- Sn2TeS6 (P-31m): r2SCAN+D3(BJ) unit cell dimension a 6.420 Å, length of lattice vector c 5.963 Å, crystal density 4.349 g/cm³, average nearest-neighbor distance 2.584 Å
- Y2NiO4 (Cmce, no. 64): PBE+U unit cell dimension a 5.332 Å, unit-cell parameter b 11.60 Å, length of lattice vector c 5.622 Å
- CoNi4Ag3 (P4mm, no. 99): DFT-PBEsol unit cell dimension a 3.747 Å, length of lattice vector c 7.269 Å, crystal density 10.04 g/cm³, average nearest-neighbor distance 2.487 Å, minimum distance from Ag to its nearest neighbors 2.591 Å, maximum distance from Ag to its first-shell neighbors 2.857 Å
- W2Mo2Se3Te5 (Cm, no. 8): r2SCAN+rVV10 unit cell dimension a 28.33 Å, unit-cell parameter b 3.456 Å, length of lattice vector c 5.981 Å, crystal density 8.322 g/cm³, average nearest-neighbor distance 2.615 Å, interaxial angle β in the conventional cell 102.2 deg
- C14H24Si2 (C2/m), at 2 GPa: HSE06+D3 unit cell dimension a 13.31 Å, unit-cell parameter b 10.09 Å, length of lattice vector c 5.341 Å, crystal density 1.206 g/cm³, average nearest-neighbor distance 1.130 Å, minimum distance from C to its nearest neighbors 1.080 Å [experiment: C14H24Si2 (C2/m): a = 14.083, b = 10.649, c = 5.723 Å (single crystal, 173 K, single-crystal X-ray diffraction, on the paper's own axes)]
- LaZrNi2Ge2 (P-3m1, no. 164): DFT-r2SCAN unit cell dimension a 4.188 Å, length of lattice vector c 7.255 Å, crystal density 7.425 g/cm³, average nearest-neighbor distance 2.610 Å
- alpha-selenium dioxide: r2SCAN+D3(BJ) unit cell dimension a 8.288 Å, length of lattice vector c 5.068 Å, crystal density 4.234 g/cm³, average nearest-neighbor distance 1.695 Å, minimum distance from Se to its nearest neighbors 1.639 Å, maximum distance from Se to its first-shell neighbors 1.807 Å [experiment: a = 8.353, c = 5.051 Å (tetragonal), density = 4.161 g/cm³ (selenolite, tetragonal, 299 K, X-ray diffraction)]
- Au2PSe (R-3m, no. 166): DFT-PBEsol unit cell dimension a 3.711 Å, length of lattice vector c 18.29 Å, crystal density 11.51 g/cm³, average nearest-neighbor distance 2.592 Å
- WSn4C5 (P3m1, no. 156): DFT-r2SCAN unit cell dimension a 3.494 Å, length of lattice vector c 14.59 Å, crystal density 7.737 g/cm³, average nearest-neighbor distance 2.129 Å
- Mn2NiMoO6 (R3, no. 146), external pressure of 8 GPa: DFT-r2SCAN (remark: doubtful) unit cell dimension a 4.982 Å, length of lattice vector c 13.87 Å, crystal density 6.027 g/cm³, average nearest-neighbor distance 1.942 Å, minimum distance from O to its nearest neighbors 1.892 Å, maximum distance from O to its first-shell neighbors 2.148 Å
- BaLaO (P4/nmm, no. 129): DFT-r2SCAN unit cell dimension a 4.200 Å, length of lattice vector c 13.66 Å, crystal density 4.028 g/cm³, average nearest-neighbor distance 2.991 Å
- Zr2PtS6 (C2/m, no. 12), external pressure of 6 GPa: r2SCAN+D3(BJ) unit cell dimension a 12.62 Å, unit-cell parameter b 3.559 Å, length of lattice vector c 7.799 Å, crystal density 5.550 g/cm³, average nearest-neighbor distance 2.455 Å, Zr-site bond length averaged over the 6 nearest neighbours 2.527 Å
- Ba2NbMoO6 (Fm-3m, no. 225), external pressure of 5 GPa: DFT-PBEsol (remark: not the ground state) unit cell dimension a 8.021 Å, crystal density 7.202 g/cm³, average nearest-neighbor distance 2.168 Å, minimum distance from Ba to its nearest neighbors 2.836 Å, maximum distance from Ba to its first-shell neighbors 2.836 Å, change in cell volume -2.450 %
- HfV2C2 (R-3m, no. 166): DFT-r2SCAN unit cell dimension a 3.051 Å, length of lattice vector c 21.55 Å, crystal density 8.727 g/cm³, average nearest-neighbor distance 2.087 Å
- TiSi4C5 (R3m): DFT-r2SCAN unit cell dimension a 3.125 Å, length of lattice vector c 38.58 Å, crystal density 3.362 g/cm³, average nearest-neighbor distance 1.899 Å
- Sr5Bi2OTe (P4/mmm, no. 123): DFT-r2SCAN unit cell dimension a 4.981 Å, length of lattice vector c 12.16 Å, crystal density 5.502 g/cm³, average nearest-neighbor distance 2.997 Å, minimum distance from Te to its nearest neighbors 3.217 Å, maximum distance from Te to its first-shell neighbors 3.522 Å
- TmAgSe2 (P-42_1m, no. 113): DFT-PBEsol unit cell dimension a 6.674 Å, length of lattice vector c 4.178 Å, crystal density 7.758 g/cm³, average nearest-neighbor distance 2.699 Å [experiment: TmAgSe2 (orthorhombic, AgErSe2 type, P212121): density = 7.35 g/cm³ (X-ray density)]
- Mn2GeSe4 (I-42m, no. 121): DFT-PBEsol unit cell dimension a 5.519 Å, length of lattice vector c 10.99 Å, crystal density 4.945 g/cm³, average nearest-neighbor distance 2.410 Å, minimum distance from Ge to its nearest neighbors 2.396 Å, maximum distance from Ge to its first-shell neighbors 2.396 Å [experiment: Mn2GeSe4 (orthorhombic): density = 5.062 g/cm³ (X-ray density from lattice parameters)]
- BaNiCu2 (R3m, no. 160), +2% equibiaxial strain in (0001): DFT-r2SCAN unit cell dimension a 4.285 Å, length of lattice vector c 15.99 Å, crystal density 6.329 g/cm³, average nearest-neighbor distance 2.582 Å, minimum distance from Ba to its nearest neighbors 2.874 Å, maximum distance from Ba to its first-shell neighbors 2.939 Å
- ZrMn2 Laves phase, ferromagnetic: DFT-PBEsol unit cell dimension a 4.859 Å, length of lattice vector c 8.096 Å, crystal density 8.070 g/cm³, average nearest-neighbor distance 2.556 Å [experiment: ZrMn2 (MgZn2 type (C14), P63/mmc): a = 5.03, c = 8.22 Å]
- CMn2 (C2/m, no. 12), +−+− spin arrangement: DFT-PBEsol unit cell dimension a 4.820 Å, unit-cell parameter b 2.764 Å, length of lattice vector c 4.250 Å, crystal density 7.152 g/cm³, average nearest-neighbor distance 1.918 Å
- MoW2Se3Te3 (P3m1, no. 156): r2SCAN+rVV10 unit cell dimension a 3.426 Å, length of lattice vector c 20.63 Å, crystal density 8.578 g/cm³, average nearest-neighbor distance 2.631 Å
- K2MnI6 (Fm-3m): DFT-r2SCAN unit cell dimension a 11.23 Å, crystal density 4.195 g/cm³, average nearest-neighbor distance 2.997 Å
- Co2NiGa3 (P4/mmm, no. 123), -1% equibiaxial strain in (001): DFT-r2SCAN unit cell dimension a 2.749 Å, length of lattice vector c 9.229 Å, crystal density 9.181 g/cm³, average nearest-neighbor distance 2.472 Å, minimum distance from Ga to its nearest neighbors 2.462 Å, maximum distance from Ga to its first-shell neighbors 3.167 Å
- YCoNi2 (R3m): DFT-PBE unit cell dimension a 4.946 Å, length of lattice vector c 48.80 Å
- HfTiSi4 (F222, no. 22), -2.4% equibiaxial strain in (001): DFT-r2SCAN unit cell dimension a 4.794 Å, unit-cell parameter b 8.220 Å, length of lattice vector c 8.780 Å, crystal density 6.502 g/cm³, average nearest-neighbor distance 2.578 Å, minimum distance from Si to its nearest neighbors 2.561 Å
- IrCo2Cu2Al (Imm2, no. 44), external pressure of 6 GPa: DFT-PBEsol unit cell dimension a 4.096 Å, unit-cell parameter b 4.878 Å, length of lattice vector c 7.097 Å, crystal density 10.87 g/cm³, average nearest-neighbor distance 2.381 Å, minimum distance from Al to its nearest neighbors 2.379 Å
- Pb3SiO (Pm-3m, no. 221): DFT-r2SCAN unit cell dimension a 4.964 Å, crystal density 9.035 g/cm³, average nearest-neighbor distance 2.688 Å
- CoNiCu4Al4 (Cm, no. 8), +1% [001] uniaxial strain: DFT-r2SCAN unit cell dimension a 11.60 Å, unit-cell parameter b 4.003 Å, length of lattice vector c 6.735 Å, crystal density 6.126 g/cm³, average nearest-neighbor distance 2.403 Å, minimum distance from Co to its nearest neighbors 2.420 Å
- Ba3Mn2FeO9 (P3m1, no. 156): DFT-r2SCAN unit cell dimension a 5.564 Å, length of lattice vector c 6.835 Å, crystal density 6.540 g/cm³, average nearest-neighbor distance 2.055 Å, minimum distance from Fe to its nearest neighbors 1.903 Å, maximum distance from Fe to its first-shell neighbors 2.116 Å
- HT-TiPtGe (Pnma), -1.5% biaxial strain in the (001) plane: DFT-r2SCAN unit cell dimension a 6.312 Å, unit-cell parameter b 3.824 Å, length of lattice vector c 7.617 Å, crystal density 11.40 g/cm³, average nearest-neighbor distance 2.511 Å, minimum distance from Pt to its nearest neighbors 2.448 Å [experiment: TiPtGe (Pnma): a = 6.381, b = 3.891, c = 7.503 Å (on the paper's own axes)]
- Ru2Hf2C3 (C2/m, no. 12), +1.5% [001] uniaxial strain: DFT-r2SCAN unit cell dimension a 10.60 Å, unit-cell parameter b 3.217 Å, length of lattice vector c 5.420 Å, crystal density 11.29 g/cm³, average nearest-neighbor distance 2.122 Å, minimum distance from Hf to its nearest neighbors 2.272 Å